Calculated properties

HISS run on BaSn2I6 (R-3m) finished: theoretical lowest direct bandgap = 2.759 eV
M11-L run on Ca2AuBi (Fm-3m) finished: theoretical lowest direct bandgap = 0.764 eV
r2SCAN meta-GGA run on monoclinic Li2CuGaF6 (C2/m) finished: theoretical lowest direct bandgap = 2.953 eV
HSE06 hybrid DFT run on GeBi2Te4 (R-3m) finished: theoretical lowest direct bandgap = 1.057 eV; vs experimental value: optical gap 0.23 eV (298 K)
DFT-LDA run on monoclinic SnHg2TeSSe (P21) finished: theoretical lowest direct bandgap = 1.178 eV
rSCAN run on orthorhombic Al4AsBi3 (Pmm2) finished: theoretical lowest direct bandgap = 0.319 eV
MS-B86bl run on Pb4SnSTe4 (R-3m) finished: theoretical lowest direct bandgap = 0.495 eV
evGW0@r2SCAN run on rhombohedral ScAgTe2 (R3m) finished: theoretical lowest direct bandgap = 2.336 eV
HSE06 hybrid DFT run on Mg3HgTe4 (R3m) finished: theoretical lowest direct bandgap = 1.461 eV
DFT-LDA run on 2H-MoTe2 (P63/mmc), -1.5% uniaxial strain along [0001] finished: theoretical lowest direct bandgap = 1.077 eV; vs experimental value: unstrained MoTe2 (P63/mmc): smallest direct gap 1.03 eV (room-temperature photoluminescence)
DFT-LDA run on Ba4N2HI (R-3m) finished: theoretical lowest direct bandgap = 0.942 eV
HSE06 hybrid DFT run on SiGe (P4322), +2.4% uniaxial strain along [001] finished: theoretical lowest direct bandgap = 1.001 eV
HSE06 hybrid DFT run on BaSr5Si2O10 (Fmm2), -1.2% biaxial strain in the (001) plane finished: theoretical lowest direct bandgap = 5.249 eV
M08-HX run on rhombohedral CdAlBiTe (R3m) finished: theoretical lowest direct bandgap = 2.553 eV
sX-LDA run on trigonal Mg2STe (P3m1) finished: theoretical lowest direct bandgap = 1.983 eV
TASK run on Rb2SICl3Br2 (Fmm2), on the lattice of Cs2SICl3Br2 finished: theoretical lowest direct bandgap = 2.248 eV
PBE0-1/3 run on InP finished: theoretical lowest direct bandgap = 2.528 eV; vs experimental value: band gap 1.35 eV (300 K)
DD-RSH-CAM run on orthorhombic Cd4S3Se (Amm2) finished: theoretical lowest direct bandgap = 2.322 eV
DD-RSH-CAM run on MgZnO2 (P-6m2), +3% biaxial strain in the (10-10) plane finished: theoretical lowest direct bandgap = 5.148 eV; vs experimental value: MgZnO2 (alloy, P63mc): band gap 4.5 eV (film)
optB88-vdW run on tetragonal CsCl2 (I4/mmm), -0.5% uniaxial strain along [100] finished: theoretical lowest direct bandgap = 1.994 eV
HSE06 hybrid DFT run on monoclinic Li3TaO4 (C2/m), -2% biaxial strain in the (001) plane finished: theoretical lowest direct bandgap = 3.658 eV; vs experimental value: unstrained Li3TaO4 (alloy, Fm-3m): smallest direct gap 4.95 eV (diffuse reflectance)
HISS run on triclinic Sr4ZrPb3O12 (P-1), -0.8% biaxial strain in the (010) plane finished: theoretical lowest direct bandgap = 2.846 eV
GGA-PBEsol run on tetragonal BeZnSe2 (P-4m2), +1% uniaxial strain along [001] finished: theoretical lowest direct bandgap = 2.324 eV
HSE06 hybrid DFT run on rhombohedral GeAs2Te4 (R-3m) finished: theoretical lowest direct bandgap = 0.517 eV